According to r²SCAN+SOC, Cu6Ir3Pt [P-6m2] (at 2 GPa) has an electronic DOS in a window of about ±0.2 eV centered on the Fermi energy of 0.828 states/eV per atom. According to r²SCAN+rVV10, BaPb₃Al₂Ta₂O₁₂ [I4mm] has a computed band gap of 2.01 eV. At the DFT-LDA level, Ge₄Si [I4̄m2] shows an E_form of 0.01 eV/atom. According to DFT (PBE), Zr2TiN3 [C2/m] (C2/m order with 50% unlike pairs) has a V/N of 11.4 A^3/atom. At the DFT (PBEsol) level, CaSO4 [F-43m] (at 3 GPa) shows a computed band gap of 5.29 eV. According to r2SCAN meta-GGA, HfMo2 [Fd-3m] has a lowest Γ-point phonon frequency excluding acoustic modes (imaginary reported as negative) of 142.7 1/cm. According to DFT (PBEsol), YInO₃ (yttrium indium oxide) [R32] has an E_form of -2.59 eV/atom. At the DFT (PBEsol) level, CaCu5-type YCo₅ ((0001) plane strained biaxially by -1%) shows a lattice parameter a of 4.778 Å, a lattice parameter c of 3.925 Å, a volumetric mass density of 8.206 g cm⁻³, an average nearest-neighbor distance of 2.454 Å, a d_min(Y–first shell) of 2.759 Å and a d_max from Y to its first coordination shell of 3.092 Å. As measured, unstrained YCo5 (CaCu5 type, P6/mmm) has a density of 7.618 g/cm³ (X-ray density). As measured, unstrained YCo5 (P6/mmm) has a = 4.942, c = 3.976 Å (diffraction). At the PET-OMat-S (machine-learned potential) level, CuAu-ordered GaAlN₂ ((110) plane strained biaxially by +1.5%) shows a V/N of 11.4 A^3/atom. According to PET-OMat-S (machine-learned potential), HfTaC2 [P-4m2] (-2% biaxial strain in the (100) plane) has a strain energy of 9.725 meV/atom and an average of the two in-plane principal stresses (tension taken as positive) of -4.972 GPa. According to PBE+U, CdVAsO₆ [P1̄] (remark: doubtful) has a mh* (harmonic average over directions) of 1.455 mₑ. According to DFT (PBEsol), CsGaRe₂O₆ [P4/mmm] ((001) plane strained biaxially by -1%) has a lattice parameter a of 5.869 Å, a lattice parameter c of 3.807 Å, a volumetric mass density of 8.498 g cm⁻³, an average nearest-neighbor distance of 1.988 Å, a d_min(Ga–first shell) of 1.865 Å and a d_max from Ga to its first coordination shell of 1.865 Å. According to RPBE+D3, a 2D form of BiSb₃Te₆ (isotropic in-plane strain of +3%) has a me* of 0.10 mₑ. At the DFT-LDA level, Ti₂SiGe [Pmmm] (-0.8% uniaxial deformation along [100]) shows an electronic DOS in a window of about ±0.2 eV centered on the Fermi energy of 0.590 states/eV per atom. At the SCAN level, rutile hafnia [P4₂/mnm] shows a computed min. direct gap of 4.399 eV. When HfO2 (monoclinic, P21/c) is measured, the smallest direct gap is 5.61 eV (powder, 300 K, diffuse reflectance). At the HSE06@PBE level, Cs2Sn2Cl3Br3 [P-4m2] shows a computed band gap of 1.44 eV. Measurements on CsSnCl1.5Br1.5 (alloy, Pm-3m) find a band gap of 2.26 eV (diffuse reflectance). According to DFT (PBEsol), KSnF3 [Pm-3m] has a volumetric mass density of 3.549 g cm⁻³, an average nearest-neighbor distance of 2.517 Å, a lattice parameter a of 4.649 Å and a ⟨d⟩ from the Sn site to its 6 NNs of 2.325 Å. At the r2SCAN meta-GGA level, TiN (titanium mononitride) [Fm3̄m] (lattice fixed to that of ZrN) shows a B0 of 87 GPa. As measured, unstrained TiN (rock-salt, Fm-3m) has a bulk modulus of 318 GPa. At the DFT (PBEsol) level, HfTiN₂ [R3m] shows a lattice parameter a of 3.335 Å, a lattice parameter c of 16.29 Å, a volumetric mass density of 8.074 g cm⁻³ and an average nearest-neighbor distance of 2.013 Å. According to MACE-MPA-0 (machine-learned potential), Sr₂BiTaO₆ [P4/mmm] has a lowest Γ-point phonon frequency excluding acoustic modes (imaginary reported as negative) of -214.7 1/cm. At the DFT (PBEsol) level, PbZrO₂Se [P4/mmm] (under an applied pressure of 2.5 GPa) shows a lattice parameter a of 4.120 Å, a lattice parameter c of 5.356 Å, a volumetric mass density of 7.477 g cm⁻³, an average nearest-neighbor distance of 2.354 Å, a d_min(Se–first shell) of 2.678 Å and a d_max from Se to its first coordination shell of 2.913 Å. According to r2SCAN meta-GGA, MgCo₆P₄ [P6̄m2] (+1% uniaxial deformation along [0001]) has a strain averaged over the two transverse directions of -0.308 %. At the PET-OMat-S (machine-learned potential) level, elpasolite CLLC [Fm3̄m] shows a V/N of 31.9 A^3/atom. According to DFT (PBE), Nb2CSi [Pmmn] has an electronic DOS in a window of about ±0.2 eV centered on the Fermi energy of 0.596 states/eV per atom. At the HSE06@PBE level, a 2D form of AlP (aluminium phosphide) shows a computed min. direct gap of 3.459 eV. According to PET-OMat-S+D3(BJ) (machine-learned potential), 1T-hafnium disulphide [P3̄m1] has a B0 of 42 GPa. In the lab, it shows a bulk modulus of 31.9 GPa. According to MACE-MPA-0+D3(BJ) (machine-learned potential), Li₂HgSiTe₄ [I4̄2m] (remark: without LO-TO splitting) has a maximum zone-center phonon frequency (no LO-TO splitting) of 364 1/cm. According to vdW-DF-cx, ZrMo2O8 [C2/c] (+1.5% biaxial strain in the (010) plane) has a computed min. direct gap of 2.731 eV. According to PBE+D3(BJ), BiSbTe3 [P2/m] (+3% uniaxial strain along [010]) (remark: doubtful) has a strain energy of 4.505 meV/atom. According to DFT (PBEsol), TiSi₂C₂Sn [P3m1] (under an applied pressure of 8 GPa) has a dilatation ΔV/V of -4.937 %. At the DFT (PBE) level, ZrNb₃Mo₂N₆ [P3m1] ((0001) plane strained biaxially by -1.2%) shows a lattice parameter a of 2.901 Å, a lattice parameter c of 17.55 Å, a volumetric mass density of 8.383 g cm⁻³, an average nearest-neighbor distance of 2.203 Å, a d_min(Nb–first shell) of 2.192 Å and a d_max from Nb to its first coordination shell of 2.245 Å. At the PBE0 level, beta-chromium(III) phosphate ((001) plane strained biaxially by +3%) (remark: not the ground state) shows a highest spin moment of any atom of 2.897 μ_B. In experiments on CrPO4 (Cmcm), the ordered moment is 2.55 μB (for Cr, give or take 0.1, at 5 K, by neutron diffraction, on a powder).